Computed values

Formula; Space group; Case; experiment; Method; Remark; Result
tetragonal diindium pentatelluride; I4/m; -; In2Te5 (C2/c): thermal conductivity 0.411 W/(m K) (along c, 300 K, less the electrons' part, PPMS two-probe thermal transport), thermal conductivity 0.916 W/(m K) (in the basal plane, 300 K, less the electrons' part, PPMS two-probe thermal transport); PET-OMAD-S+D3(BJ) (machine-learned potential); -; "softest optical mode frequency at q = 0 (negative if unstable) 38.34 cm⁻¹; direction-averaged lattice contribution to the thermal conductivity at room temperature 1.739 W m⁻¹ K⁻¹; lattice thermal conductivity κ⊥ (normal to c) at room temperature 1.768 W m⁻¹ K⁻¹; κL along the c axis at room temperature 1.683 W m⁻¹ K⁻¹; orientation-averaged phonon thermal conductivity at room temperature for isotopically pure material 1.755 W m⁻¹ K⁻¹"
tetragonal ZnCdHg₂Te₄; I4̄; -; -; GGA-PBEsol; -; "C44 22.35 GPa; ν (Hill average) 0.337; aggregate compressional wave velocity VP 3.057 km s⁻¹; transverse wave speed cT in a polycrystalline solid 1.516 km s⁻¹; elastic Debye temperature θD 158.6 K"
hexagonal zirconium monosulfide; P6̄2m; -; -; OFR2; -; enthalpy of formation -1.53 eV/atom
tetragonal GaCu₃Ti₂; P4/mmm; constrained to the Ti₂Ru₃Ga lattice; -; GGA-PBEsol; -; "DOS spin polarization near EF -5.83 %; highest spin magnetic moment among all atomic sites 0.284 μB"
hexagonal GaPdSc; P6̄m2; -; -; GGA-PBEsol; -; elastic Debye temperature θD 313.1 K
C54-titanium disilicide; -; -; volume 14.14 Å³/atom (diffraction); GGA-PBEsol; -; mean atomic volume 13.8 Å³ per atom
trigonal In₂Ag₂MgSr; P3̄m1; -; -; r²SCAN; -; mean atomic volume 24.9 Å³ per atom
LuPd4In; F-43m; on the lattice of LuCu4In; -; LDA; -; electronic density of states near the Fermi level (within about 0.2 eV) 0.479 states/eV per atom
triclinic Zr₃Hf₃C; P1; -; -; r²SCAN+SOC; -; "electronic density of states near the Fermi level (within about 0.4 eV) 0.799 states/eV per atom; excess enthalpy over a mechanical mixture of P3̄1m Hf₆C and P3̄1m Zr₆C 1.739 meV atom⁻¹"
LiYS2; I41/amd; -; -; r²SCAN+D3(BJ); -; "softest optical mode frequency at q = 0 (negative if unstable) 110.1 cm⁻¹; one-third of the trace of the high-frequency dielectric tensor 5.522; mean long-wavelength refractive index 2.350; birefringence Δn (ne − no) -0.044"
rhombohedral AlSc₂YN₄; R3̄m; at 9 GPa; -; HSE; -; "a 3.137 Å; length of lattice vector c 30.61 Å; ρ_calc 4.999 g/cm³; average nearest-neighbor distance 2.192 Å; min. Al–1NN distance 2.120 Å; first-shell Al bond distance (max.) 2.120 Å"
tetragonal Sn₄GeTe₅; I4; +3.38% shear, axes [100] and [001]; -; GGA-PBEsol; "doubtful: the cells may differ in a second way, such as a distortion that only some of them made, so their differences needn't come from the stated change; without LO-TO splitting"; highest Γ-point phonon frequency 120 cm⁻¹
half-Heusler HfPtGe; F-43m; -; -; r²SCAN+SOC; -; hole eff. mass (directional harmonic avg.) 0.283 m0
tetragonal HfSc₂Mg; P4/mmm; -; -; rVV10; -; mean atomic volume 23.2 Å³ per atom
scheelite-type calcium molybdate; -; +1% uniaxial deformation along [001]; -; r²SCAN; -; mean transverse strain ε_trans -0.227 %
orthorhombic MgScTiCSn; Pmmm; +0.75% uniaxial deformation along [010]; -; HSE; -; mean atomic volume 16.8 Å³ per atom